compound  space group  system  theory  remark  result  experiment
InGaAlSb3  Imm2, No. 44  -  B3LYP  -  theoretical direct gap Eg,dir 1.177 eV  -
MgCdPI  P3m1, No. 156  +0.5% (0001) biaxial strain  DFT-LDA  -  softest optical mode frequency at q = 0 (negative if unstable) 30.81 cm-1  -
In2GaNAs2  Imm2  +2.4% biaxial strain in the (010) plane, other dimensions held  PET-OMat-S (machine-learned potential)  -  strain energy per atom 11.01 meV per atom; average in-plane stress (tensile positive) 3.100 GPa  -
Mg2SnGeO6  R3, No. 146  -  rigid-ion Morse (force field)  without LO-TO splitting  top zone-centre optical mode 847 cm-1  -
SiGe  I-4m2, No. 119  -  DFT-LDA  -  average DOS within approximately ±0.2 eV of the Fermi level 0.367 states/eV per atom; mean magnitude of the group velocity on the Fermi surface 13.33 10⁵ m/s  -
Au3Se2  P-421m  -  AM05  -  theoretical bandgap energy 0.00 eV  -
YLuO3  P21/m, No. 11  -  DFT (PBEsol)  -  K0 159 GPa  -
Sr2TlAsI2  P-6m2, No. 187  +2.25% (0001) biaxial strain  DFT (PBE)  -  lattice parameter a 4.669 Å; lattice parameter c 12.81 Å; D_calc 4.863 g/cm3; ⟨dNN⟩ 3.376 Å; shortest center-to-vertex distance in the Sr coordination polyhedron 3.193 Å; maximum first-shell bond length around strontium 3.590 Å  -
Pt3Cd3Sn2  Pm, No. 6  -  DFT (PBEsol)  -  E_f -0.29 eV per atom  -
CdZnTe2  P3m1, No. 156  -3% [11-20] uniaxial strain  r2SCAN meta-GGA  -  me* 0.10 m_0  -
cubic perovskite SrNbO3  -  -  r2SCAN meta-GGA  -  K0 190 GPa  -
gallium arsenide  -  -  GFN1-xTB (tight binding)  -  K0 56 GPa  bulk modulus = 78.4 GPa (zincblende)
WTi3O8  Cm, No. 8  -1.6% (001) biaxial strain  DFT-LDA  -  average DOS within approximately ±0.4 eV of the Fermi level 0.219 states/eV per atom; strain energy per atom 7.315 meV per atom; average in-plane stress (tensile positive) -6.232 GPa  -
CuSe  P4/nmm  -  DFT-LDA  -  V/N 17.3 Å³ per atom  CuSe (P63/mmc): volume = 19.31 Å³/atom (diffraction)
cubic SrVO3  Pm-3m  -  DFT (PBE)  -  net magnetic moment μ 0.00 μB/atom  -
antifluorite magnesium plumbide  -  -  revPBE+D3(BJ)  -  average DOS within approximately ±0.2 eV of the Fermi level 0.116 states/eV per atom  -
KLaHf2O6  Fm-3m, No. 225  -  DFT (PBEsol)  doubtful  me* 2.61 m_0  -
BaSnS2  P21/c, No. 14  -  DFT-LDA  -  hole effective mass (harmonic mean over directions) 0.397 m_0  -
AlB3N4  Imm2, No. 44  -  rev-vdW-DF2  -  theoretical direct gap Eg,dir 2.728 eV  -
Hf3ZrO8  C2/m, No. 12  -3% biaxial strain in (001), no Poisson relaxation  DFT-LDA  -  strain energy per atom 38.69 meV per atom; average in-plane stress (tensile positive) -16.21 GPa  -
L10 CoPt  P4/mmm  no spin  DFT (PBEsol)  -  average DOS within approximately ±0.4 eV of the Fermi level 2.188 states/eV per atom  -
InGaO3  Cm, No. 8  -  DFT (PBEsol)  -  lattice parameter a 12.54 Å; b lattice parameter 3.226 Å; lattice parameter c 6.024 Å; D_calc 6.420 g/cm3; ⟨dNN⟩ 1.942 Å; β (conventional cell) 99.24 degrees  -
Ir2ZnSi2  P-3m1, No. 164  -  PET-MAD-S 1.6 (machine-learned potential)  -  Hill shear modulus 63.79 GPa; modulus of elasticity (Hill average) 172.2 GPa; elastic stiffness c11 291.7 GPa; elastic stiffness c12 144.8 GPa; elastic stiffness c13 156.4 GPa; elastic stiffness c33 232.6 GPa  -
B27 titanium monosilicide  -  -  DFT-LDA  -  maximum first-shell bond length around titanium 2.725 Å  -